Simulation summary

Calculations on a (001) slab of NaO₃Br (space group P2₁3) (6.7 Å film) with r2SCAN meta-GGA yield an IP of 7.0 eV.

Calculations on SnGeSeTe (space group R3m) with PET-OMAD-S (machine-learned potential) yield a cell volume per atom of 26 Å³ per atom.

Calculations on Bi2O2Se (space group I4/mmm) with WC (remark: doubtful: it includes the strain energy of another functional's geometry) yield an E_form of -1.0 eV/atom. When it is measured, the formation enthalpy is -438 kJ/mol (give or take 0.035, at 298 K, from decomposition pressures).

With r2SCAN meta-GGA, we obtain for Pt₃Al (space group I4/mcm) an electronic DOS in a window of about ±0.4 eV centered on the Fermi energy of 0.495 states/eV per atom.

With HSE06@PBE, we obtain for a (112̄0) slab of CdZnSe₂ (space group P3m1) (4.2 Å film) an EA of 3.4 eV.

With DFT (PBE), we obtain for Ti₄MoW₃C₄N₄ (space group P3m1) a cell volume per atom of 10 Å³ per atom.

Calculations on In₂GaP₃ (space group Imm2) with PET-OMAD-S (machine-learned potential) yield a cell volume per atom of 24 Å³ per atom.

Calculations on a (112̄0) slab of GaAlN₂ (space group P3m1) (6.3 Å film) with HSE06@PBE yield an IP of 6.7 eV.

With HSE06 hybrid DFT, we obtain for a (311) slab of cubic SrF₂ (13.9 Å film) (remark: doubtful: the cell's symmetry or starting geometry may have kept it from a lower structure) a theoretical smallest direct gap of 7.024 eV.

With WC, we obtain for a (110) film of PtFe (about 8 Å thick, with Mn for the outermost Fe) a magnetic moment of 1.9 μ_B/atom.

Calculations on a sheet of GaTe with DFT (PBE) yield an IP of 4.9 eV.

Calculations on Te₂MoO₉ (space group Cmmm) with PET-OMAD-S (machine-learned potential) yield a frequency of the highest optical mode at Γ in the computed cell of 844.0 cm^-1.

With revPBE, we obtain for Ni₂Ge (space group P6₃/mmc) a cell volume per atom of 12 Å³ per atom.

With DFT (PBE), we obtain for a sheet of MnCl3 (space group P3212) (2 layers) (remark: not the ground state) a maximum site-projected spin moment of 3.613 μB.

With DFT (PBEsol), we obtain for CoNiGeSi (space group Pmc2₁) (remark: without LO-TO splitting) an ω_max(Γ) of 408 cm^-1.

Calculations on a (100) slab of TiNbGe₂Si₂ (space group C2) (8.5 Å film) with DFT (PBE) yield a vacuum work function of 4.2 eV.

Calculations on a sheet of TaMoO4 (space group Pm) (2 layers) with DFT-LDA yield an electronic DOS in a window of about ±0.2 eV centered on the Fermi energy of 0.301 states/eV per atom.

With DFT (PBE), we obtain for the (100) surface of Pt2GeSi (space group Pmma) (9.9 Å film) a vacuum work function of 4.8 eV.

With PBEsol+U, we obtain for neutral V_F in rutile NiF₂ (space group P4₂/mnm) (24-atom cell) a net spin magnetisation per cell of 0.996 μB and a maximum site-projected spin moment of 1.854 μB.

Calculations on I_Te (next to 3 Bi and 3 Y) in YBiTe₃ (space group R3m) (under +0.8% of biaxial strain in the (0001) plane, 16.7% I) with DFT (PBE) yield a theoretical widest band gap in the vicinity of the Fermi level of 0.232 eV and a theoretical electronic gap between occupied and empty levels of 0.000 eV.

With r2SCAN meta-GGA, we obtain for a neutral C interstitial in A15 Nb3Sn (space group Pm-3n) (32-atom cell) (remark: doubtful) an electronic DOS in a window of about ±0.4 eV centered on the Fermi energy of 0.821 states/eV per atom.

With r2SCAN meta-GGA, we obtain for a neutral Ru vacancy (next to 3 Ir and 9 Ru) in Ru5Ir (space group R32) (24-atom cell, Ir-rich) a formation energy E_f of 2.6 eV.

Calculations on HfZrO4 (space group I41/a) with WC yield a theoretical widest band gap in the vicinity of the Fermi level of 4.273 eV and a theoretical electronic gap between occupied and empty levels of 4.273 eV.

With r2SCAN meta-GGA, we obtain for a (100) slab of WMoC (space group I4̄m2) (8.6 Å film) a vacuum work function of 4.3 eV.